First-principles data

[r²SCAN+D3(BJ)] LiYOSe (R3m): lowest optical phonon at the zone centre (negative if imaginary) = 125.2 cm⁻¹, mean electronic relative permittivity = 5.011, long-wavelength refractive index (mean over directions) = 2.239, birefringence (extraordinary less ordinary index) = -0.137
[DFT (PBEsol)] CuGaZn (P4/nmm): lowest optical phonon at the zone centre (negative if imaginary) = 89.24 cm⁻¹, resistivity from phonons at 300 K (in the basal plane) = 5.657 μΩ cm, resistivity from phonons at 300 K (along c) = 7.258 μΩ cm, electron-phonon coupling constant λ = 0.439, electrons' mean free path at 300 K = 13.28 nm
[PET-MAD-S 1.6 (machine-learned potential)] PbHgBe2Te4 (P3m1): lowest optical phonon at the zone centre (negative if imaginary) = 15.02 cm⁻¹
[PET-OMat-S (machine-learned potential)] HfAl5 (Cmmm), uniaxial strain ∥ [001]: +2%, transverse dimensions constant: lowest optical phonon at the zone centre (negative if imaginary) = 149.9 cm⁻¹
[DFT (PBEsol)] Ti2SiGe (Cmmm): lowest optical phonon at the zone centre (negative if imaginary) = 69.12 cm⁻¹
[r2SCAN meta-GGA] RuAl5 (P-3m1): lowest optical phonon at the zone centre (negative if imaginary) = 79.72 cm⁻¹
[DFT (PBEsol)] LaCo2B2 (I4/mmm), -2% biaxial strain in the (001) plane: lowest optical phonon at the zone centre (negative if imaginary) = 128.9 cm⁻¹, resistivity from phonons at 300 K (in the basal plane) = 22.82 μΩ cm, resistivity from phonons at 300 K (along c) = 14.56 μΩ cm, electron-phonon coupling constant λ = 0.314, electrons' mean free path at 300 K = 7.391 nm; vs experiment: unstrained LaCo2B2 (I4/mmm): resistivity 70 μΩ cm (polycrystal, 300 K, DC four-probe)
[r²SCAN+D3(BJ)] ilmenite-type MgGeO3 (R-3), -1% uniaxial strain along [0001]: lowest optical phonon at the zone centre (negative if imaginary) = 209.1 cm⁻¹, mean electronic relative permittivity = 3.373, long-wavelength refractive index (mean over directions) = 1.837, birefringence (extraordinary less ordinary index) = -0.086; vs experiment: unstrained MgGeO3 (phase not stated): refractive index 1.741 (at 589 nm, least principal value)
[r2SCAN meta-GGA] ordered In0.5Ga0.25Al0.25Sb0.75As0.25 (P1), (001) plane strained biaxially by +2%, remaining dimensions unchanged: lowest optical phonon at the zone centre (negative if imaginary) = 54.96 cm⁻¹
[r2SCAN meta-GGA] Ba3FeBi2O9 (P-3m1), at 1.5 GPa: lowest optical phonon at the zone centre (negative if imaginary) = 77.55 cm⁻¹
[DFT (PBEsol)] BaAs2 (P21/m): lowest optical phonon at the zone centre (negative if imaginary) = 58.38 cm⁻¹
[HSE06 hybrid DFT] K2InBr5 (C2): lowest optical phonon at the zone centre (negative if imaginary) = 28.43 cm⁻¹
[optB88-vdW] rocksalt indium arsenide (Fm-3m), uniaxial strain ∥ [110]: -4.5%, transverse dimensions constant: lowest optical phonon at the zone centre (negative if imaginary) = 95.75 cm⁻¹
[DFT (PBEsol)] CaSiTeO6 (P-6c2), +1.5% [0001] uniaxial strain: lowest optical phonon at the zone centre (negative if imaginary) = 59.04 cm⁻¹, mean electronic relative permittivity = 3.468, long-wavelength refractive index (mean over directions) = 1.862, birefringence (extraordinary less ordinary index) = -0.175
[N12] MgLaCu2P2 (P-3m1) (remark: doubtful: it relaxed to a cell whose proportions differ from the given one's by over 8%): lowest optical phonon at the zone centre (negative if imaginary) = 99.17 cm⁻¹
[SevenNet-l3i5 (machine-learned potential)] Ti2Ni3 (C2/m): lowest optical phonon at the zone centre (negative if imaginary) = 134.0 cm⁻¹
[HSE06 hybrid DFT] Zr2RuSi2 (Immm), +1% uniaxial strain along [001], other dimensions held: lowest optical phonon at the zone centre (negative if imaginary) = 146.7 cm⁻¹
[DFT-LDA] MgRuSn (Pmmm): lowest optical phonon at the zone centre (negative if imaginary) = 123.4 cm⁻¹
[r2SCAN meta-GGA] BaCu2O2 (I41/amd), applied [001]–[100] shear of +4.5%: lowest optical phonon at the zone centre (negative if imaginary) = 49.73 cm⁻¹, mean electronic relative permittivity = 5.555, long-wavelength refractive index (mean over directions) = 2.357
[HSE06 hybrid DFT] B19 WIr (Pmma), (001) plane strained biaxially by +1.6%, remaining dimensions unchanged: lowest optical phonon at the zone centre (negative if imaginary) = 41.50 cm⁻¹
[DFT (PBEsol)] MgZnS2 (I-42d): lowest optical phonon at the zone centre (negative if imaginary) = 97.03 cm⁻¹
[r²SCAN+rVV10] SnSO (P21212): lowest optical phonon at the zone centre (negative if imaginary) = 51.02 cm⁻¹
[r2SCAN meta-GGA] Zr3TaC2N2 (R-3m): lowest optical phonon at the zone centre (negative if imaginary) = 111.8 cm⁻¹
[vdW-DF2] B27 titanium monosilicide: lowest optical phonon at the zone centre (negative if imaginary) = 152.8 cm⁻¹
[HSE06 hybrid DFT] CaMnF6 (R-3), -1.5% [0001] uniaxial strain: lowest optical phonon at the zone centre (negative if imaginary) = 53.72 cm⁻¹
[r2SCAN meta-GGA] NiB2 (P63/mmc): lowest optical phonon at the zone centre (negative if imaginary) = 214.6 cm⁻¹
[r2SCAN meta-GGA] ordered Ga0.75Al0.25P0.5As0.5 (P3m1), +2.4% [1-100] uniaxial strain: lowest optical phonon at the zone centre (negative if imaginary) = 53.30 cm⁻¹
[SevenNet-0 (machine-learned potential)] Ni5In (P-62m): lowest optical phonon at the zone centre (negative if imaginary) = 124.0 cm⁻¹
[PET-OMat-S (machine-learned potential)] Sc4Zr2In2ON (I4/mmm): lowest optical phonon at the zone centre (negative if imaginary) = 89.06 cm⁻¹
[PET-OMat-S (machine-learned potential)] CaZrBi2 (R-3m), +1.2% [1-100] uniaxial strain: lowest optical phonon at the zone centre (negative if imaginary) = 84.07 cm⁻¹
[N12] CdHgSe2 (Cm), +1.5% biaxial strain in the (001) plane: lowest optical phonon at the zone centre (negative if imaginary) = 22.94 cm⁻¹
[DFT-LDA] PbSnSe2 (P4/mmm), +1.6% biaxial strain in the (001) plane, other dimensions held: lowest optical phonon at the zone centre (negative if imaginary) = -48.77 cm⁻¹